According to TPSS, fluorite-type PtIn₂ has a density of states within about 0.4 eV of the Fermi energy of 0.386 states/eV per atom. According to r2SCAN+D3(BJ), a neutral Ar interstitial in Cs2TaOCl5 (I4mm) (36-atom cell, from the pure elements) (remark: doubtful: it includes the strain energy of another functional's geometry) has a defect formation energy of 0.6 eV. According to HSE06, neutral arsenic on the phosphorus site (site 2 of 2) in La₆As₂P₃Se (P-1) (supercell size: 36 atoms) has a density of states within about 0.4 eV of the Fermi energy of 0.186 states/eV per atom. According to GGA-PBEsol, MgPtPdGe (F-43m) has a lowest ω_opt(Γ) (< 0 if imaginary) of 90.40 cm⁻¹. At the HSE06 level, K₃YbV₂O₈ (P-3m1) (remark: doubtful; 4f levels left out) shows a calculated maximum gap around the Fermi energy of 4.848 eV. At the r2SCAN+SOC level, the (001) face of V₄Pd₅ (I4/mmm) (5.5 Å thick film) (remark: doubtful: it includes the strain energy of another functional's geometry) shows a surface energy of 2.0 J m-2. According to MACE-MPA-0 (machine-learned potential), neutral sulfur on the phosphorus site in Y₃PS₂ (P-3m1) (pure-element reservoirs, 24-atom supercell) has a defect formation energy of -0.6 eV. According to GGA-PBEsol, the (100) surface of AlB2N2P (I-4m2) (4.5 Å film) has a surface energy of 1.8 J m-2. According to GGA-PBEsol, the (100) face of ScSeS (P-1) (7.4 Å thick film) has a calculated min. direct gap of 0.361 eV. At the GGA-PBEsol level, a manganese dopant on a vanadium site (site 2 of 2) in ordered Ta₁.₅Nb₀.₅VC₃ (P3m1) (1 in every 8 substituted) shows a spin polarization around the Fermi energy of 3.88 %, a total magnetic moment per cell of 2.07 Bohr magnetons and a maximum site-projected spin moment of 1.852 Bohr magnetons. At the GGA-PBEsol level, MnCo3B2 (Fmm2) shows a total magnetic moment per atom of 0.8 Bohr magnetons per atom. At the optPBE-vdW level, ordered Ta₀.₅Nb₀.₅WSe₄ (P3m1) shows a density of states within about 0.4 eV of the Fermi energy of 0.385 states/eV per atom. According to HSE06, Sn₅CdTe₆ (C2/m) has a calculated VBM–CBM gap of 0.0 eV. At the r²SCAN level, a neutral carbon interstitial in V₃C (Pmmn) (32-atom supercell, C-rich conditions) shows a defect formation energy of -0.4 eV. According to GGA-PBEsol, Ti₆Mo₂Al₃Co (Cmmm) has a formation energy from the elements of -0.4 eV atom⁻¹. At the optPBE-vdW level, the (11-20) face of ordered CdS₀.₆Te₀.₄ (R3m) (8.6 Å thick film) (remark: doubtful: it includes the strain energy of another functional's geometry) shows a surface energy of 0.3 J m-2. At the r2SCAN+D3(BJ)-ATM level, the (010) face of CuP₄ (P2₁/c) (4.8 Å thick film) shows a vacuum work function of 5.0 eV. According to GGA-PBEsol, ordered MgHf₀.₇₅Zr₀.₂₅RhGa (P-43m) has a density of states within about 0.4 eV of the Fermi energy of 0.441 states/eV per atom and an enthalpy of mixing ΔH_mix from the F-43m end members MgHfRhGa and MgZrRhGa of -0.406 meV atom⁻¹. According to HSE06, As substituting for Si (6-fold site) in TiTaSi (P31m) (1 in 9) (remark: doubtful: the average over energy may be far from the value at the Fermi level itself, and can even change the other way) has a density of states within about 0.4 eV of the Fermi energy of 0.617 states/eV per atom. At the r2SCAN+rVV10 level, a chromium dopant on a lead site in α-PbO₂ (Pbcn) (1 in every 8 substituted) shows a ΔE_sub of -2.3 eV. According to HSE06, the (100) face of Ca₆ZnGa (I4/mmm) (7.8 Å thick film) has a calculated VBM–CBM gap of 0.0 eV. At the r2SCAN+D3(BJ) level, the (110) surface of CrB-type YGe (Cmcm) (15.8 Å film) shows a vacuum work function of 2.3 eV. At the PET-MAD-S 1.6+D3(BJ) (machine-learned potential) level, ZrSnO4 (I-4m2) shows an average volume per atom of 14 Å³ per atom. According to HSE06, the (100) face of SrMgPdSi₂ (I-4m2) (4.2 Å thick film) has a vacuum work function of 2.7 eV. According to GGA-PBEsol, the (100) face of LaCu₂GaSn (P4/nmm) (8.7 Å thick film) (remark: doubtful: the cells may differ in a second way, such as a distortion that only some of them made, so their differences needn't come from the stated change) has a surface energy of 1.3 J m-2. According to GGA-PBEsol, YGa₄Al (Pmma) has a density of states within about 0.4 eV of the Fermi energy of 0.352 states/eV per atom. In experiments on undoped AgAlSe2 (I-42d), the band gap is 2.7 eV (powder, diffuse reflectance). According to BLYP, a vanadium dopant on a silver site in chalcopyrite AgAlSe₂ (25% V doping) has a calculated maximum gap around the Fermi energy of 1.342 eV and a calculated E_LUMO − E_HOMO of 0.000 eV. At the HSE06 level, a sulfur dopant on a silicon site in cubic BaSi₂ (1 in every 32 substituted) (remark: doubtful) shows a calculated E_LUMO − E_HOMO of 0.189 eV. According to HSE06, ordered Sn₀.₅Ge₀.₅Se₀.₂₅Te₀.₇₅ (R3m) has a calculated maximum gap around the Fermi energy of 0.602 eV and a calculated E_LUMO − E_HOMO of 0.602 eV. At the HSE06 level, neutral silicon on the cobalt site (next to 8 Si) in MoCo₃Si₅ (I-4m2) (pure-element reservoirs, 36-atom supercell) (remark: doubtful: it includes the strain energy of another functional's geometry) shows a defect formation energy of 2.1 eV. At the r²SCAN level, CaMg₈ (I4/mmm) shows a unit-cell edge length a of 9.695 Å and a unit-cell parameter c of 4.677 Å. At the HSE06 level, a neutral carbon-site vacancy (site 2 of 3) in Ti₆C₅F (C2/m) (pure-element reservoirs, 36-atom supercell) (remark: doubtful: it includes the strain energy of another functional's geometry) shows a defect formation energy of 2.3 eV.